| formula | space group | theory | remark | result | experiment |
|---|---|---|---|---|---|
| InLiP2Se6 | P-31c | r2SCAN+rVV10 with independent particles and HSE06's gap, where absorption reaches 1 per μm | by direct transitions alone, 0.66 eV above the indirect gap | photon energy at which the absorption coefficient reaches 1 μm⁻¹ 2.59 eV | - |
| Ba3Nb2O9Sr | P6_3/mmc | HSE06 | - | calculated bandgap energy 4.96 eV | - |
| NaTiO(AsO4) | Cc | PBEsol | - | magnetic moment per atom 0.00 μB/atom | - |
| CuNTeTh | P4/nmm | HSE06 | - | calculated bandgap energy 1.89 eV | - |
| PbBrF | P4/nmm | rev-vdW-DF2 | - | magnetic moment per atom 0.00 μB/atom | - |
| CSbSc2 | P6_3/mmc | phonons alone in PBEsol, at 300 K | - | electronic mean free path ℓ at T = 300 K 8.3 nm | - |
| F2Hg | P6_3mc | r2SCAN+D4 | - | mean atomic volume 14.1 Å³ per atom | F2Hg (Fm-3m): volume = 14.17 Å³/atom (diffraction) |
| BrScTe | Pmmn | HSE06 | - | calculated bandgap energy 1.29 eV | - |
| Al2NiO4 | Imma | r2SCAN+U | - | mean atomic volume 9.4 Å³ per atom | - |
| AlGa2InSb4 | Pmn2_1 | r2SCAN+rVV10 | - | electron DOS mass 0.24 m_e; m*e along the lightest axis 0.09 m_e; effective electron mass mn* in the direction of largest mass 0.59 m_e; CB to CB+1 separation ΔE at the CBM k-point 0.02 eV; valence-band DOS effective mass 0.46 m_e; hole effective mass in the lightest direction 0.14 m_e | - |
| CF2Y2 | P-3m1 | r2SCAN | - | magnetic moment per atom 0.00 μB/atom | - |
| B5CRb | Pm | an optimally tuned hybrid (PBE-based) | - | short-range HFX fraction αSR (tuned) 24.7 %; ⟨r²⟩ − ⟨r⟩² of the Wannier function used for tuning 1.87 Å² | - |